Fe$_4$O$_{11}$P$_2$ (space group P$\bar{1}$, No. 2)
functional: DFT-HSE06
remark: not the ground state
calculated bandgap: 2.32 eV

MnCuGa (space group P-6m2), (11-20) surface, 8.1 Å film
functional: DFT-PBEsol
calculated bandgap: 0.00 eV

AuNSr$_2$ (space group R$\bar{3}$m, No. 166)
functional: r²SCAN+SOC
calculated bandgap: 0.66 eV

MgMoSe$_4$ (space group P2/c, No. 13)
functional: DFT-r2SCAN
calculated bandgap: 0.00 eV

Co$_2$NiW (space group I$\bar{4}$m2, No. 119)
functional: DFT-HSE06
calculated bandgap: 0.00 eV

Cd$_4$S$_3$SeTe$_2$Zn$_2$ (space group Cm, No. 8)
functional: DFT-HSE06
calculated bandgap: 0.56 eV

BaMgO$_6$Zr$_2$ (space group I$\bar{4}$2m, No. 121)
functional: DFT-PBEsol
calculated bandgap: 3.73 eV

tetragonal silver tetraiodocadmate (1 0 1) surface (space group I$\bar{4}$2m, No. 121), film thickness 11.3 Å
functional: DFT-HSE06
calculated bandgap: 3.31 eV

AsF$_2$OSbSr$_2$Ti$_2$ (space group I4mm, No. 107)
functional: DFT-HSE06
calculated bandgap: 0.00 eV

hexagonal zinc metatitanate
functional: DFT-r2SCAN
calculated bandgap: 3.46 eV
experiment: band gap = 3.1 eV

Co2Pt (space group Pnma), (100) surface, 5.1 Å film
functional: HSE03
calculated bandgap: 0.00 eV

Hf2Au3Cu, (110) film, about 7 Å thick
functional: BEEF-vdW
calculated bandgap: 0.00 eV

Ag$_3$KS$_4$Zr (space group P$\bar{4}$3m, No. 215)
functional: GW (G0W0@HSE06)
calculated bandgap: 2.77 eV

Fe$_2$P$_2$O$_7$ (iron(II) pyrophosphate) (space group P2$_1$/c, No. 14), (0 1 0) surface, film thickness 14.7 Å
functional: DFT-r2SCAN
calculated bandgap: 0.66 eV

Po (space group Pm-3m), (311) surface, 5.0 Å film
functional: DFT-HSE06
calculated bandgap: 0.00 eV
experiment: bulk Po (Pm-3m): band gap = 0 eV (metallic, no gap)

InLa$_2$Pd$_6$ (10$\bar{1}$1) surface (space group P$\bar{3}$m1, No. 164), film thickness 11.6 Å
functional: DFT-HSE06
calculated bandgap: 0.00 eV

MnP-type iron monoarsenide (0 0 1) surface (space group Pnma, No. 62), film thickness 11.8 Å
functional: HSEsol
remark: not the ground state
calculated bandgap: 0.00 eV
experiment: bulk FeAs (Pnma): band gap = 0 eV (metallic, no gap)

LaSeSn (space group P4/nmm, No. 129)
functional: HSE12
calculated bandgap: 0.00 eV

AgGe$_2$La$_2$Pd (11$\bar{2}$0) surface (space group P$\bar{6}$m2, No. 187), film thickness 8.8 Å
functional: HISS
calculated bandgap: 0.00 eV

Ga4AlP4Sb (space group Cm), (010) surface, 3.9 Å film
functional: HISS+SOC
calculated bandgap: 2.71 eV

AgAlY (11$\bar{2}$0) surface (space group P$\bar{6}$m2, No. 187), film thickness 9.1 Å
functional: DFT-HSE06
calculated bandgap: 0.00 eV

NZr$_2$ (10$\bar{1}$0) surface (space group P$\bar{3}$m1, No. 164), film thickness 14.1 Å
functional: DFT-r2SCAN
calculated bandgap: 0.00 eV

FePt$_4$ (1 1 0) surface (space group I4/m, No. 87), film thickness 13.0 Å
functional: DFT-r2SCAN
calculated bandgap: 0.00 eV

C$_2$SSiTi$_4$ (11$\bar{2}$0) surface (space group P$\bar{6}$m2, No. 187), film thickness 4.6 Å
functional: DFT-HSE06
calculated bandgap: 0.00 eV

Sc3Bi2Te (space group C2/c)
functional: SOGGA
calculated bandgap: 0.00 eV

GdKTe$_4$ (space group P4/nbm, No. 125)
functional: DFT-r2SCAN
calculated bandgap: 0.34 eV

As$_5$Sc$_6$Se (space group C2/m, No. 12)
functional: HISS
calculated bandgap: 0.00 eV

Mn$_3$Nb$_2$Ta (1 1 0) surface (space group P4/mmm, No. 123), film thickness 8.6 Å
functional: DFT-HSE06
calculated bandgap: 0.00 eV

Ge$_5$N$_8$Zr (space group I$\bar{4}$, No. 82)
functional: WC
calculated bandgap: 1.48 eV

Ag$_5$Al (space group Cmmm, No. 65)
functional: DFT-HSE06
calculated bandgap: 0.00 eV

Nb$_4$Ru$_5$Zn (1 1 0) surface (space group P4/mmm, No. 123), film thickness 8.9 Å
functional: DFT-r2SCAN
calculated bandgap: 0.00 eV

CdO (cadmium(II) oxide) (space group I4/m, No. 87), (1 1 0) surface, film thickness 12.8 Å
functional: HISS
calculated bandgap: 2.52 eV
experiment: CdO (Fm-3m): optical gap = 2.3 eV (undoped)